Calculated properties

When InSbO3 (space group R3m) (at 1.5 GPa) is calculated with r2SCAN+rVV10, the mean atomic volume is 15.2 Å³ per atom.

We ran hybrid DFT (HSE06) on MgLaAg2Cu2 (space group P-3m1) and found that its mean atomic volume is 20.3 Å³ per atom.

We ran hybrid DFT (HSE06) on Y2IrAgC (space group P4/mmm) and found that its mean atomic volume is 19.3 Å³ per atom.

We ran PET-MAD-S 1.6 (machine-learned potential) on AlB2-type TaB2 (-1% [11-20] uniaxial strain) and found that its mean atomic volume is 9.1 Å³ per atom. As measured, unstrained TaB2 (P6/mmm) has a volume of 8.81 Å³/atom (diffraction).

We ran PET-OMAD-S (machine-learned potential) on Ge2Sn2S3Se (space group R3m) and found that its mean atomic volume is 22.1 Å³ per atom.

When C40 CrSi2 (space group P6222) (-2.4% uniaxial strain along [0001]) is calculated with MS1, the mean atomic volume is 11.5 Å³ per atom. As measured, unstrained CrSi2 (P6422) has a volume of 12.02 Å³/atom (diffraction).

When AlCu2Mo (space group P4/mmm) is calculated with DFT (PBEsol), the mean atomic volume is 13.1 Å³ per atom.

We ran PET-OMat-S (machine-learned potential) on CrCu5 (space group Cmmm) and found that its mean atomic volume is 12.3 Å³ per atom.

When BiZrTi (space group I4/mmm) is calculated with DFT (r2SCAN), the mean atomic volume is 22.3 Å³ per atom.

When ZnCa2O3 (space group C2/m) is calculated with DFT (PBEsol), the mean atomic volume is 12.2 Å³ per atom.

When NbTiSi4 (space group C2/m) is calculated with SG4, the mean atomic volume is 14.1 Å³ per atom.

We ran DFT (r2SCAN) on AlAgTi (space group P6_3/mmc) and found that its mean atomic volume is 16.5 Å³ per atom.